| Crystal | Space group | Case | Method | Remark | Result | experiment |
|---|---|---|---|---|---|---|
| tetragonal TiTaO4 | P-4m2 | at 16 GPa | r2SCAN | - | net magnetization 0.16 μB per atom | - |
| orthorhombic AgCuAs2S2 | Pmc2_1 | - | PET-OMAD-S (machine-learned potential) | - | compression modulus 64 GPa | - |
| monoclinic Pt3S2Se4 | C2/m | -2.4% biaxial strain in the (001) plane | PBE0 | - | calculated lowest direct bandgap 0.625 eV | - |
| tetragonal In2Ga2Al3P7 | I-4m2 | - | r2SCAN | doubtful | CBM effective mass 0.35 mₑ | - |
| orthorhombic GeHfO4 | Cmmm | - | PBE | - | harmonic mean of the directional hole effective masses 1.714 mₑ; G_VRH 110.2 GPa; modulus of elasticity (Hill average) 281.0 GPa; Poisson's ratio νH in the Hill approximation 0.274; polycrystalline longitudinal elastic wave velocity vl 6.768 km s⁻¹ | - |
| monoclinic MgSiO3 | C2/m | +1% biaxial strain in the (001) plane | PBEsol | - | energy difference ΔE with respect to the unstrained lattice 1.320 meV per atom; half-trace of the in-plane stress tensor (compression negative) 2.525 GPa | - |
| tetragonal H2S | P4_2nm | - | LDA+SOC | doubtful | harmonic mean of the directional hole effective masses 1.258 mₑ | - |
| LaLiH2F2 | R3m | - | PBE+D3(BJ) | doubtful | harmonic mean of the directional hole effective masses 0.451 mₑ | - |
| orthorhombic AgCuO | Cmcm | - | PBE0 | - | calculated bandgap 2.74 eV | - |
| orthorhombic KNbO3 | Amm2 | -1% uniaxial strain along [100] | PBEsol | - | calculated bandgap 2.23 eV | - |
| zinc blende InP | - | -3% uniaxial strain along [110] | PBE+D3(BJ) | - | energy difference ΔE with respect to the unstrained lattice 6.399 meV per atom; σ_uniaxial (tensile > 0) -2.679 GPa | - |
| tetragonal Ga2TeS | P4/mmm | - | MACE-MPA-0 (machine-learned potential) | without LO-TO splitting | highest phonon wavenumber at q = 0 (without LO–TO splitting) 148 cm-1 | - |
| tetragonal Pt5HgP | P4/mmm | - | revTPSS | - | DOS near EF (about ±0.2 eV) 0.444 states/eV per atom | - |
| tetragonal Ba2TiNbO6 | P4/mmm | at 5 GPa | AM05 | - | calculated bandgap 0.00 eV | - |
| tetragonal Tl2FBr | P4/mmm | - | r2SCAN+rVV10 | - | calculated lowest direct bandgap 1.471 eV | - |
| monoclinic H12CrAs4Cl2I | C2/m | - | PBEsol | doubtful | harmonic mean of the directional hole effective masses 4.121 mₑ | - |
| tetragonal Li2SrNb2O7 | I4/mmm | - | SevenNet-l3i5 (machine-learned potential) | - | E_form -2.61 eV per atom | - |
| orthorhombic Se | Pmc2_1 | at 4 GPa | PBEsol | doubtful | nearest-neighbor distance averaged over all atoms 2.676 Å; shortest Se nearest-neighbor distance 2.676 Å | - |
| trigonal PbGe2SiO8 | P3m1 | - | PBEsol | - | lowest zone-center optical phonon frequency (negative if imaginary) -175.6 cm-1 | - |
| monoclinic Pd2Ni2GeSi3 | Pm | - | PBEsol | - | E_form -0.52 eV per atom | - |
| cubic LaH2 | - | - | r2SCAN | - | compression modulus 65 GPa | bulk modulus 66.7 GPa (at room temperature, by high-pressure x-ray diffraction) |
| 2H-WSe2 | - | -1.6% biaxial strain in the (0001) plane | PBE+D3(BJ) | - | strain perpendicular to the (0001) plane 0.640 % | - |
| AgO4I | I-42m | +1% biaxial strain in the (001) plane, other dimensions held | PBE+D3(BJ) | - | energy difference ΔE with respect to the unstrained lattice 0.600 meV per atom; half-trace of the in-plane stress tensor (compression negative) 0.917 GPa | - |
| monoclinic CsGeI2Br | C2 | - | LDA | doubtful: it includes the strain energy of another functional's geometry | E_form -1.16 eV per atom | - |
| monoclinic Pt2Ni2GeSi3 | Pm | - | PW91 | - | DOS near EF (about ±0.2 eV) 0.263 states/eV per atom | - |
| calcite-type MgCO3 | - | - | PBEsol | - | CBM effective mass 1.14 mₑ | - |
| tetragonal InGaY2N4 | P-42m | - | PBE | - | CBM effective mass 0.21 mₑ | - |
| cubic NiSiAs | F-43m | - | MACE-MPA-0 (machine-learned potential) | - | cell volume per atom 15.4 Å3/atom | - |
| ZrSi5C3Ge3 | Pm | at 8 GPa | PBEsol | - | cell parameter a 7.395 Å; lattice parameter b 2.952 Å; c 8.163 Å; D_calc 4.675 g/cm^3; nearest-neighbor distance averaged over all atoms 2.020 Å; shortest Ge–X distance (X in the first shell) 2.342 Å | - |
| monoclinic HfZrTa2Si4 | Pm | - | PET-OMat-S (machine-learned potential) | - | cell volume per atom 16.3 Å3/atom | - |
| Cu2TeS4 | - | 2D slab | PBEsol | doubtful | avg. NN distance at the Te site (4 neighbors) 2.327 Å | - |
| MgS | P63mc | +3% biaxial strain in the (0001) plane | PBEsol | - | CBM effective mass 0.25 mₑ | - |